Simulation summary

[MACE-MPA-0 (machine-learned potential)] anatase TiO2 (I41/amd): volume = 12 Å³/atom; vs measured: volume 11.35 Å³/atom (298 K, diffraction)
[PBEsol] Hf3V2C3N2 (I4/mmm, No. 139): theoretical band gap = 0.0 eV
[r²SCAN+rVV10] BaSCl (C2/m, No. 12) (remark: doubtful: it includes the strain energy of another functional's geometry): formation energy = -2.3 eV/atom
[PBEsol] In7GaP5Sb3 (R3m, No. 160): volume = 28 Å³/atom
[HSE06] YTiGe (P4/nmm, No. 129): formation energy = -0.8 eV/atom
[PET-MAD-S 1.6 (machine-learned potential)] Au2ZnSiS4 (Pc, No. 7): bulk modulus = 34 GPa
[OFR2] Pd3Sn (Fm-3m, No. 225): density of states within about 0.2 eV of the Fermi level = 0.418 states/eV per atom, mean Fermi velocity = 8.400 10⁵ m/s
[RPA@PBEsol] Hf3FeRh2 (P4/mmm, No. 123) (remark: doubtful: it includes the strain energy of another functional's geometry): formation energy = -0.6 eV/atom
[r2SCAN] Cu2NbVO6 (R3, No. 146) (remark: doubtful): hole mass (harmonic mean over directions) = 3.570 m_e
[HSE06] Sr2Mg5Si3 (P4mm): theoretical band gap = 0.0 eV
[HSE06] V2CoIrSi2 (P-4m2, No. 115): density = 8.040 g/cm³, mean distance to the nearest neighbour = 2.375 Å, lattice constant a = 3.892 Å, lattice constant c = 11.16 Å, mean distance from the V site to its first shell of neighbours = 2.600 Å
[WC] Ir2ZnAl (P4_2/mmc, No. 131) (remark: doubtful): density of states within about 0.4 eV of the Fermi level = 0.297 states/eV per atom
[OFR2] FeGaAl (I4mm, No. 107), 8 GPa (remark: doubtful: the gap is so narrow that the bands may be crossed or inverted): theoretical smallest direct gap = 0.550 eV
[HSE06] NiCu3Al (I4mm, No. 107), 2.5 GPa: volume = 12 Å³/atom
[LDA] PNO (I2_12_12_1, No. 24): bulk modulus = 53 GPa; vs measured: PNO (cristobalite-type, I-42d): bulk modulus 59.8 GPa (single crystal, 298 K, fourth-order Birch-Murnaghan fit to 55 GPa, single-crystal X-ray diffraction)
[MACE-MPA-0 (machine-learned potential)] Ni5Al6 (Immm, No. 71): volume = 13 Å³/atom